Computed values

When C2Cl4S2 [P21/c] is calculated with PET-MAD-S 1.6+D3(BJ) (machine-learned potential), the cell volume per atom is 22 Å3/atom. We ran SevenNet-l3i5 (machine-learned potential) on Co2 Mn1 Sn1 [No. 225] (+3% strain applied along the [110] axis) and found that its min. optical phonon freq. at Γ (imag. as negative) is 110.3 1/cm. We ran LDA on Cd5 S1 Se4 [No. 160] and found that its formation energy from the elements is -0.5 eV per atom. When YWN3 [R3c] (-2% uniaxial strain along [11-20]) is calculated with PBEsol (remark: without LO-TO splitting), the highest-frequency Γ mode without LO–TO splitting is 978 1/cm. When Ni2 O6 Sb1 Sc1 [No. 146] (-1.5% biaxial strain parallel to (11-20)) is calculated with PBEsol (remark: not the ground state; without LO-TO splitting), the highest-frequency Γ mode without LO–TO splitting is 677 1/cm. Experimentally, unstrained Ni2 O6 Sb1 Sc1 (R3) has a highest zone-centre phonon of 723 cm⁻¹ (polycrystal, unpolarised Raman). We ran LDA on B2 Hf1 Mo1 [No. 38] and found that its formation energy from the elements is -0.8 eV per atom. When Rb2HgGeSe4 [I-42m] is calculated with PET-OMat-S (machine-learned potential), the formation energy from the elements is -0.7 eV per atom. When Hf1 Se4 V2 [No. 74] is calculated with mBEEF, the net magnetic moment μ is 0.0 μB/atom. We ran r2SCAN+D3(BJ)-ATM on As2 Ca2 Sr1 [No. 164] (-1.2% biaxial strain parallel to (0001)) and found that its cell volume per atom is 30 Å3/atom. We ran LDA on orthorhombic tungsten monoboride (+2.4% [010] uniaxial strain, lateral dimensions fixed) and found that its computed bandgap energy is 0.0 eV. Experiment gives unstrained WB (Cmcm) a band gap of 0 eV (a metal, no gap). When La3YBi4 [Cmmm] is calculated with PBEsol (remark: without LO-TO splitting), the highest-frequency Γ mode without LO–TO splitting is 146 1/cm. When Cs3 S2 Se2 Ta1 [No. 42] (-1% biaxial strain parallel to (001)) is calculated with HSE06, the cell length a is 10.66 angstrom, the unit-cell edge length b is 13.26 angstrom, the lattice constant c is 8.944 angstrom, the density ρ is 4.210 g cm⁻³, the average distance from each atom to its closest neighbor is 2.756 angstrom and the minimum distance from S to its nearest neighbors is 2.252 angstrom.